First-principles data

[PBEsol] MoSnSe₄ [#74]: V/N = 26 Å³ per atom
[r²SCAN] Sr₃AgVO₆ [#167]: magnetic moment = 0.0 μ_B/atom
[PBE+D3(BJ)] SnNCl [P3m1], -3% uniaxial strain along [1-100]: length of lattice vector a = 3.354 angstrom, c-axis lattice parameter = 5.566 angstrom, crystallographic density D_x = 5.039 g cm⁻³, mean NN distance = 2.233 angstrom, d_min(Cl–first shell) = 2.568 angstrom, first-shell Cl bond distance (max.) = 2.900 angstrom
[r2SCAN+rVV10] TaSi2 [Fm-3m]: V/N = 18 Å³ per atom; vs observed: TaSi2 (P6422): volume 14.47 Å³/atom (diffraction)